First-principles data

DFT-PBE gives Ru2IrNi [No. 25] (uniaxial strain ∥ [100]: +1%) a mean atomic volume of 13.4 A^3/atom.
MACE-MPA-0 (machine-learned potential) predicts that ordered Sn0.5Si0.5O2 [No. 20] (+1% (001) biaxial strain) has a mean atomic volume of 18.2 A^3/atom.
DFT-PBE gives Pt2CuAl [No. 123] (uniaxial strain ∥ [110]: +1.5%) a mean atomic volume of 14.2 A^3/atom.
DFT-PBE gives HfZrTiN3 [Imm2] (-1.6% biaxial strain in the (001) plane) a mean atomic volume of 11.0 A^3/atom.
DFT-PBEsol gives Mn2FeCo [No. 71] (+2.4% (001) biaxial strain) a mean atomic volume of 11.1 A^3/atom.
PET-MAD-S 1.6 (machine-learned potential) gives BaAu4Bi2 [No. 166] (+2% (0001) biaxial strain) a mean atomic volume of 27.2 A^3/atom.
DFT-PBEsol gives tetragonal BaFe2As2 (uniaxial strain ∥ [001]: -1.6%) a mean atomic volume of 18.7 A^3/atom. Measurements on unstrained BaFe2As2 (I4/mmm) find a volume of 20.43 Å³/atom (293 K, diffraction).
PET-MAD-S 1.6 (machine-learned potential) gives ordered W0.75Mo0.25Si2 [No. 10] (-1.5% (010) biaxial strain) a mean atomic volume of 13.0 A^3/atom.